First-principles data

Crystal & Space group & System & experiment & Method & Remark & Result \\
\hline
IrRu3Pt2Ni2Si8 & Cm & - & - & PET-OMat-S (machine-learned potential) & - & V/N 13.3 Å^3/atom \\
cubic PdSe2 & - & indium substitutional on palladium, substituted fraction x = 1/8 & - & PBEsol+SOC & doubtful & substitution energy 0.49 eV \\
Ca3LaPd4 & #123 & - & - & MS-B86bl & - & D(E) averaged from about 0.4 eV below to about 0.4 eV above E_F 0.364 states/eV per atom \\
EuNiGe3 & I4mm & - & - & PBEsol & - & V/N 17.9 Å^3/atom \\
A-type Y2O3 & P-3m1 & H substituting for O (6-fold site), 11.1% H & undoped Y2O3 (Ia-3): optical gap 5.61 eV (polycrystal, Tauc analysis of the UV absorption edge) & LDA & - & calculated widest band gap in the vicinity of the Fermi level 3.454 eV; calculated E_LUMO − E_HOMO 0.000 eV \\
MgNi3 & #194 & - & - & r2SCAN & - & net spin moment 0.36 μ_B/atom \\
Ta2SbO7F & #65 & - & - & HSE06+BSE & - & index of refraction n at a wavelength of 589 nm accounting for electron-hole attraction 2.200 \\
FeIr3Ga2 & #123 & (101) slab, 8.5-Å-thick slab & - & HSE06 & doubtful: it includes the strain energy of another functional's geometry & γ_surf 2.41 J m⁻² \\
NiBiSe & P213 & (001) surface, 12.3 Å film & - & PBEsol & - & vacuum work function 4.37 eV \\
La2Cu4As3 & #119 & - & - & r2SCAN & - & D(E) averaged from about 0.4 eV below to about 0.4 eV above E_F 0.449 states/eV per atom \\
Mn2InTaO6 & #146 & neutral tantalum-on-indium antisite defect, 40-atom simulation cell & - & r2SCAN+rVV10 & doubtful: the moment doesn't fit the electron count, so bands are partly filled on this k-mesh & net spin magnetisation per cell 1.899 μ_B; maximum site-projected spin moment 4.282 μ_B \\
Ba2Nb5O9 & #123 & cesium substitutional on barium, substituted fraction x = 1/4 & - & r2SCAN & - & D(E) averaged from about 0.4 eV below to about 0.4 eV above E_F 0.181 states/eV per atom \\